{"formula": "MgO", "case": "(10-10) film, about 14 Å thick, with Cu for the outermost Mg", "xc": "GGA-PBEsol", "net magnetic moment μ [μB per atom]": 0.10}
{"formula": "PdSb2 (palladium diantimonide)", "sg": "C2/c", "xc": "GGA-PBEsol", "shortest interatomic distance d_min [angstrom]": 2.592}
{"formula": "marcasite-type iron diphosphide (010)", "sg": "Pnnm", "case": "14.0 Å thin film", "xc": "LDA", "remark": "doubtful: it includes the strain energy of another functional's geometry", "surface energy per unit area [J m-2]": 2.25}
{"formula": "MgTe", "sg": "F-43m", "case": "(110) surface, 20.7 Å film", "xc": "PBE+D3", "remark": "doubtful: it includes the strain energy of another functional's geometry", "surface energy per unit area [J m-2]": 0.47}
{"formula": "Bi4Sb2Te9", "case": "point defect Bi_{Te}[0] (next to 3 Bi) in a sheet, 30 atoms per supercell", "xc": "PBEsol+D3(BJ)", "remark": "doubtful", "WF [eV]": 5.24}
{"formula": "ordered Al0.25Ga0.75N (010)", "sg": "Cm", "case": "7.9 Å thin film", "measured": "Al0.25Ga0.75N (alloy, P63mc): band gap = 3.95 eV (film, 106 nm, 300 K, spectroscopic ellipsometry)", "xc": "LDA", "computed lowest direct bandgap [eV]": 2.024}
{"formula": "InAuTe2 (11-20)", "sg": "P3m1", "case": "4.5 Å thin film", "xc": "GGA-PBEsol", "CBM depth below vacuum [eV]": 3.88}
{"formula": "ordered W0.4Mo0.6", "sg": "C2/m", "xc": "GGA-PBE", "electronic DOS in a window of about ±0.4 eV centered on the Fermi energy [states/eV per atom]": 0.574}
{"formula": "Zn6Se2STe3", "sg": "P31m", "xc": "r²SCAN+SOC", "formation energy per atom [eV/atom]": -0.67}
{"formula": "AlBN2 (11-20)", "sg": "P3m1", "case": "5.7 Å thin film", "xc": "GGA-PBE", "valence band maximum below the vacuum level [eV]": 5.06}
{"formula": "SnZrTe (100)", "sg": "P4/nmm", "case": "6.2 Å thin film", "xc": "GGA-PBEsol", "remark": "doubtful", "electronic DOS in a window of about ±0.2 eV centered on the Fermi energy [states/eV per atom]": 0.918}
{"formula": "Bi2Sb2Se3Te3", "case": "point defect Te_{Se}[0] (next to 1 Bi and 2 Sb) in a sheet, 20 atoms per supercell", "xc": "revTPSS", "remark": "doubtful", "valence band maximum below the vacuum level [eV]": 5.55}
{"formula": "Na3Li3CdBr8", "sg": "C2/m", "case": "neutral Li vacancy (site 2 of 2), 30-atom cell, from the pure elements", "xc": "PBEsol+D3(BJ)", "formation enthalpy [eV]": 4.32}
{"formula": "Al4GaP4As (010)", "sg": "Cm", "case": "5.9 Å thin film", "xc": "LDA", "valence band maximum below the vacuum level [eV]": 5.69}
{"formula": "WTaSSe3", "sg": "Pm", "xc": "PBE+D3(BJ)", "unit-cell parameter a [angstrom]": 5.752, "b lattice parameter [angstrom]": 3.320, "length of lattice vector c [angstrom]": 12.58, "conventional unit-cell parameter β [deg]": 90.05}
{"formula": "InAlPAs", "sg": "Pm", "case": "neutral In-on-As antisite (site 2 of 3), 24-atom cell, from the pure elements", "xc": "AM05", "remark": "doubtful: it includes the strain energy of another functional's geometry", "formation enthalpy [eV]": 2.57}
{"formula": "HgY (110)", "sg": "Pm-3m", "case": "10.4 Å thin film", "xc": "GGA-PBEsol", "WF [eV]": 3.59}
{"formula": "B2 NiAl (110)", "sg": "Pm-3m", "case": "4.1 Å thin film", "xc": "PET-OMat-S (machine-learned potential)", "surface energy per unit area [J m-2]": 1.61}
{"formula": "CdPbSeTe (11-20)", "sg": "R3m", "case": "8.7 Å thin film", "xc": "HSE06@PBE", "valence band maximum below the vacuum level [eV]": 5.49}
{"formula": "orthorhombic platinum silicide (001)", "sg": "Pnma", "case": "11.8 Å thin film", "measured": "PtSi (Pnma): work function = 5.4 eV (300 K)", "xc": "GGA-PBE", "WF [eV]": 4.76}
{"formula": "AlGaO3 (0001)", "sg": "R-3", "case": "13.3 Å thin film", "xc": "HSE06@PBE", "CBM depth below vacuum [eV]": 2.37}
{"formula": "anhydrite II (calcium sulfate)", "case": "(100) surface, 7.0 Å thin film", "xc": "r²SCAN", "avg. NN distance rNN [angstrom]": 1.619, "film thickness (nucleus to nucleus) [angstrom]": 5.820, "shortest interatomic distance d_min [angstrom]": 1.451}
{"formula": "Ni3Cr (11-20)", "sg": "P-6m2", "case": "7.4 Å thin film", "xc": "GGA-PBEsol", "remark": "doubtful", "electronic DOS in a window of about ±0.2 eV centered on the Fermi energy [states/eV per atom]": 1.582, "spin polarisation of the electronic states near the Fermi level [%]": -27.07, "maximum site-projected spin moment [μ_B]": 2.335}
{"formula": "MoRu3", "sg": "P63/mmc", "case": "neutral Mo vacancy, 24-atom cell", "xc": "r²SCAN", "mean outward relaxation of the nearest neighbours around the defect [angstrom]": -0.035, "max. displacement of host atoms [angstrom]": 0.093}